At the PBEsol level, Bi_Te in orthorhombic Cd3S2Te (Fdd2) (1 in 4) (remark: doubtful) shows a total spin moment per cell of 0.296 μ_B and a largest single-site spin moment (m_max) of 0.080 μ_B.
As measured, undoped AgAlS2 (I-42d) has a band gap of 3.13 eV (single crystal, room-temperature gap). According to HSE06, Ta_Ag in chalcopyrite AgAlS2 (1 in 10) has a calculated widest DOS gap near the Fermi level EF of 1.927 eV, a calculated E_LUMO − E_HOMO of 0.535 eV, a total spin moment per cell of 4 μ_B and a largest single-site spin moment (m_max) of 1.832 μ_B.
According to MACE-MPA-0 (machine-learned potential), orthorhombic BaCuGe3 (Fmm2) has a G_VRH of 23.62 GPa, a Young's modulus (Voigt–Reuss–Hill average) of 62.08 GPa, a Poisson's ratio νH in the Hill approximation of 0.314, a longitudinal wave speed cL in a polycrystal of 3.717 km/s, a polycrystalline transverse sound velocity of 1.935 km/s and an elastic Debye temperature θD of 229.9 K.
According to r2SCAN, Li_i⁰ in trigonal RbGeSbBr6 (P312) (27-atom cell) (remark: doubtful: the cell's symmetry or starting geometry may have kept it from a lower structure) has a largest single-site spin moment (m_max) of 0.454 μ_B.
According to mBEEF, Li_Ag in cubic AgAl7 (Fm-3m) (1 in 4) has a DOS near EF (about ±0.4 eV) of 0.341 states/eV per atom.
According to DD-PBE0, NaSr4B3N6 (Im-3m) has a calculated widest DOS gap near the Fermi level EF of 3.898 eV and a calculated E_LUMO − E_HOMO of 3.898 eV.
According to r2SCAN, the (010) monoclinic La3Au2As4 surface (C2/m) (8.4 Å film) has a WF of 4.0 eV.
At the HSE06 level, Sc5CuS8 (F-43m) shows a calculated widest DOS gap near the Fermi level EF of 2.108 eV and a calculated E_LUMO − E_HOMO of 2.108 eV.
At the LDA level, an isolated sheet of monoclinic Mo2SeTe3 (Cm) (1 layer) (remark: doubtful: it includes the strain energy of another functional's geometry) shows an E_form of -0.3 eV/atom.
At the r2SCAN level, Sc_Ti in tetragonal ZrTiPd (I4mm) (1 in 9) shows a DOS near EF (about ±0.4 eV) of 0.753 states/eV per atom.
At the GAM level, an isolated sheet of Sc2CF2 shows a calculated widest DOS gap near the Fermi level EF of 0.970 eV and a calculated E_LUMO − E_HOMO of 0.970 eV.
At the r2SCAN level, Ca_Zn⁰ (5-fold site) in tetragonal Ca2Au4Zn3Sn (P-4m2) (30-atom cell) shows a DOS near EF (about ±0.4 eV) of 0.371 states/eV per atom.
At the vdW-DF3-opt2 level, the (010) orthorhombic RbH2OF surface (Pnma) (4.1 Å film) (remark: doubtful: it includes the strain energy of another functional's geometry) shows a surface energy σ of 0.3 J m⁻².
At the HSE06 level, K3NbO2SeS (Cm) shows an E_form of -1.8 eV/atom.
At the HSE06 level, Mg_Cd⁰ (site 3 of 5) in triclinic MgCd5S2Te4 (P1) (24-atom cell) shows a calculated widest DOS gap near the Fermi level EF of 1.311 eV and a calculated E_LUMO − E_HOMO of 1.311 eV.
According to LDA, B substituting for Ge (site 2 of 3) in SnGe3Te4 (Pm) (1 in 12) (remark: doubtful: the moment doesn't fit the electron count, so bands are partly filled on this k-mesh) has a total spin moment per cell of 0.670 μ_B and a largest single-site spin moment (m_max) of 0.075 μ_B.